Computed values

When a Mo-for-W substitution in δ-tungsten mononitride (1 in 18) is calculated with LDA (remark: doubtful: it includes the strain energy of another functional's geometry), the ΔE_sub is -0.6 eV.
We ran LDA on face-centered cubic thorium and found that its DOS within ~0.4 eV of EF is 1.493 states/eV per atom.
We ran LDA on the (0001) surface of Mn3Ga (P63/mmc) (6.1 Å film) and found that its E_vac − EF is 5.1 eV.
We ran HSE06@PBE on a (112̄0)-oriented AgNaClBr surface (R3m) (4.1 Å film) and found that its calculated E_gap is 4.0 eV.
We ran PBE on a (101̄0)-oriented Sn₃CuAu₂ surface (P3̄m1) (3.7 Å film) (remark: doubtful: it includes the strain energy of another functional's geometry) and found that its γ_surf is 0.5 J/m^2.
When PdBi (P6₃/mmc) is calculated with PBE, the cell volume per atom is 24 Å³ per atom. In experiments on it, the volume is 22.04 Å³/atom (diffraction).
We ran PBE on a (100)-oriented SnPbSe₂ surface (P4/nmm) (8.7 Å film) and found that its conduction band minimum below the vacuum level is 3.6 eV.
When a 2D sheet of silver fluorosulfate (AgSO₃F) (C2/m) (1 layer) is calculated with HSE06@PBE, the conduction band minimum below the vacuum level is 4.0 eV.
When the (101) surface of MnSn2 (I4/mcm) (8.2 Å film) is calculated with r2SCAN, the net magnetization is 1.0 μ_B/atom.
We ran MACE-MPA-0 (machine-learned potential) on LiNaCs₄Sb₂Cl₁₂ (I4/mmm) and found that its cell volume per atom is 33 Å³ per atom.
When a (110)-oriented AlCoRhTi surface (P4mm) (8.5 Å film) is calculated with optB88-vdW, the E_vac − EF is 4.6 eV.
We ran LDA on Nb₅Te₄ (I4/m) (remark: doubtful: it includes the strain energy of another functional's geometry) and found that its E_form is -0.4 eV per atom.